Calculated properties

| Compound | Space group | Case | expt. | Functional | Remark | Result |
|---|---|---|---|---|---|---|
| Al2Cu | P-3m1, #164 | (0001) in-plane biaxial strain of +1.2% | unstrained Al2Cu (I4/mcm): volume = 14.96 Å³/atom (diffraction) | DFT (PBE) | - | volume 15.0 Å³ per atom |
| In2GaAlO6 | Cm | - | - | MACE-MPA-0 (machine-learned potential) | - | bulk modulus 145 GPa |
| Na2SnWO6 | R-3 | - | - | DFT (PBEsol) | without LO-TO splitting | highest zone-center phonon frequency 896 cm⁻¹ |
| BaMgTe2O7 | Ama2, #40 | - | - | r2SCAN meta-GGA | doubtful | hole mass (harmonic mean over directions) 1.784 m_e |
| BaZrTe6 | Amm2, #38 | (001) in-plane biaxial strain of -1.5% | - | PBEsol+D3(BJ) | - | density of states within about 0.2 eV of the Fermi level 0.353 states/eV per atom |
| ScInN2 | P4/mmm, #123 | +1% strain applied along the [110] axis | - | LAK | - | energy relative to the unstrained cell 0.651 meV/atom; uniaxial stress, positive in tension 2.235 GPa |
| MgCd3Te4 | Cc, #9 | - | - | PET-OMat-S (machine-learned potential) | - | formation energy -0.57 eV per atom |
| PtPdSe2S2 | P-1, #2 | -3% strain applied along the [001] axis | - | rev-vdW-DF2 | - | longest distance from S to its first shell of neighbours 2.373 Å |
| YAlO3 | R32 | -1% biaxial strain in the (0001) plane | - | DFT (PBEsol) | - | energy relative to the unstrained cell 2.601 meV/atom; mean in-plane stress, positive in tension -3.567 GPa |
| half-Heusler ScPtSb | - | - | - | GW (G₀W₀@PBE) | - | calculated smallest direct gap 0.922 eV |
| K3Cu2NiF9 | P4/mmm | - | - | PBE+U | - | formation energy -2.47 eV per atom |
| W3MoS12 | P4mm | - | - | DFT (PBEsol) | - | volume 28.9 Å³ per atom |